Simulation summary

We ran Vashishta (force field) on silicon carbide (P3m1, trigonal) (ε_[11-20] = +1.5%, uniaxial) (remark: without LO-TO splitting) and found that its maximum zone-center phonon frequency (no LO-TO splitting) is 1023 cm-1. In experiments on unstrained SiC (3-layer polytype, F-43m), the highest zone-centre phonon is 795 cm⁻¹ (Raman).
We ran optPBE-vdW on Hf4VRu intermetallic (P4/mmm, tetragonal) (remark: not the ground state) and found that its net magnetization is 0.4 μ_B/atom.
We ran HSE06 hybrid DFT on Hf2C (hafnium carbide) (P-3m1, trigonal) and found that its lowest optical phonon frequency at Γ (imaginary shown as negative) is 128.9 cm-1.
When lead diselenide (Pa-3, cubic) (+2.4% biaxial strain parallel to (111), zero out-of-plane strain) is calculated with DFT-LDA, the lowest optical phonon frequency at Γ (imaginary shown as negative) is 21.58 cm-1.
When Sr3Mg3N2Sb2 (Fmmm, orthorhombic) is calculated with DFT (PBEsol), the enthalpy of formation is -0.8 eV per atom.
We ran GAM on In5GaAs2Bi4 (C2, monoclinic) and found that its enthalpy of formation is 0.0 eV per atom.
When InSiTe3 (P-31m, trigonal) (ε_[1-100] = -0.8%, uniaxial) is calculated with HSE06+D3, the computed smallest direct gap is 1.298 eV, the strain energy is 0.448 meV atom⁻¹ and the uniaxial stress (tension positive) is -0.574 GPa.
When Si2CGe (P3m1, trigonal) ((0001) plane strained biaxially by +2.4%) is calculated with r2SCAN+SOC, the average DOS within approximately ±0.2 eV of the Fermi level is 0.148 states/eV per atom, the strain energy is 12.50 meV atom⁻¹ and the avg. in-plane stress (+ = tension) is 5.405 GPa.
When SrMgZnAl2 intermetallic (I-4m2, tetragonal) is calculated with MACE-MPA-0 (machine-learned potential), the volume is 23 Å³/atom.
When SrMgCuGa intermetallic (R3m, rhombohedral) is calculated with HSE06 hybrid DFT, the enthalpy of formation is -0.2 eV per atom.
We ran HSE06+D3(BJ) on Tl3GaO4Cl4 (Fmm2) and found that its computed band gap is 2.3 eV.
We ran r2SCAN meta-GGA on Ca2Cd3Se4Te (Cm) (+2.25% uniaxial strain along [100], other dimensions held) and found that its strain energy is 3.654 meV atom⁻¹ and its uniaxial stress (tension positive) is 1.949 GPa.
We ran r2SCAN meta-GGA on BaSrBiTaO6 (R3) and found that its ρ_calc is 7.678 g cm⁻³, its average nearest-neighbor distance ⟨dNN⟩ is 2.142 Å, its unit cell dimension a is 6.053 Å, its c-axis length is 14.54 Å, its average bond length from Ba to its 3 closest atoms is 2.663 Å and its average bond length from Sr to its 3 closest atoms is 2.541 Å.
We ran DFT (PBEsol) on FeCoSn2Si2 (iron cobalt tin silicide) (C2, monoclinic) and found that its volume is 15 Å³/atom.
When Mg2Nb2Ti (I4/mmm) is calculated with WC, the computed band gap is 0.0 eV.
We ran HSE06 hybrid DFT on RbAuICl (Cm, monoclinic) (lattice fixed to that of KAuICl) and found that its computed band gap is 4.3 eV.
We ran r2SCAN meta-GGA on Nb2Tl intermetallic (I4/mmm, tetragonal) (remark: without LO-TO splitting) and found that its maximum zone-center phonon frequency (no LO-TO splitting) is 197 cm-1.
When Si7C (I-42m, tetragonal) is calculated with vdW-DF2, the volume is 18 Å³/atom.
When sulfur dioxide (P2_12_12_1, orthorhombic) (+1.5% shear deformation between [001] and [010]) is calculated with HSE06+D3, the computed smallest direct gap is 4.777 eV, the strain energy is 0.030 meV atom⁻¹ and the shear stress component is 0.098 GPa.
When IrSnSe4 (iridium tin selenide) (C2/m, monoclinic) ((100) plane strained biaxially by +1.6%) is calculated with vdW-DF-cx, the volume is 24 Å³/atom.
We ran r2SCAN meta-GGA on CsAgF6 (cesium silver fluoride) (R-3m, rhombohedral) (under 1.5 GPa pressure) and found that its static k value is 4.
When K4BeBi2 intermetallic (R-3m, rhombohedral) is calculated with DFT (PBEsol) (remark: doubtful), the mean high-frequency relative permittivity is 5.635 and the orientationally averaged refractive index in the long-wavelength limit is 2.374.
When TaPd intermetallic (P4/mmm, tetragonal) is calculated with r2SCAN meta-GGA, the average DOS within approximately ±0.2 eV of the Fermi level is 0.725 states/eV per atom, the mean Fermi speed is 5.317 10⁵ m/s, the isotropic shear modulus μ (Hill approximation) is 78.20 GPa, the VRH-averaged elastic modulus E is 210.1 GPa, the elastic stiffness constant C11 is 401.6 GPa and the elastic stiffness constant C12 is 110.4 GPa.
When Ba2Mg2SeS3 (Pmm2) is calculated with r2SCAN meta-GGA, the volume is 26 Å³/atom.